[r2SCAN+rVV10] zinc-blende MgSe: volume per atom = 26.0 A^3/atom
[DFT-r2SCAN] Ta2Ru in I4/mmm: volume per atom = 16.5 A^3/atom
[rev-vdW-DF2] LiSrN in P42/mmc: volume per atom = 17.9 A^3/atom
[DFT-r2SCAN] AgZnGaS3 in Cm: volume per atom = 20.9 A^3/atom
[DFT-r2SCAN] A15 V3Pt: volume per atom = 13.8 A^3/atom [experiment: volume 13.95 Å³/atom (diffraction)]
[r2SCANh] wurtzite-derived Zn3MoN4: volume per atom = 12.1 A^3/atom [experiment: volume 12.33 Å³/atom (295 K, diffraction)]
[r2SCAN+rVV10] Ca3BiO in Pm-3m: volume per atom = 22.4 A^3/atom
[r2SCAN+rVV10] Mg2HgS3 in Fdd2: volume per atom = 23.4 A^3/atom